Calculated properties

| compound | symmetry | system | method | remark | volume [Å³/atom] | experiment |
|---|---|---|---|---|---|---|
| A15 Nb3In | - | P = 3 GPa | PET-MAD-S 1.6 (machine-learned potential) | - | 18.4 | Nb3In (Pm-3n) at ambient pressure: volume = 18.64 Å³/atom (diffraction) |
| AgGaSTe | I212121 | - | r2SCAN+SOC | - | 25.7 | - |
| Nb3CON | Imm2 | - | optPBE-vdW | - | 11.9 | - |
| CoPt3O6 | Cmmm | P = 4 GPa | hybrid DFT (HSE06) | not the ground state | 10.8 | - |